At the rVV10 level, PtSn2ZrSe8 (C2, monoclinic) shows a cell volume per atom of 25.7 A^3/atom.
In experiments on Pt3U (P63/mmc), the volume is 17.62 Å³/atom (diffraction). At the LDA level, hexagonal Pt3U shows a cell volume per atom of 16.9 A^3/atom.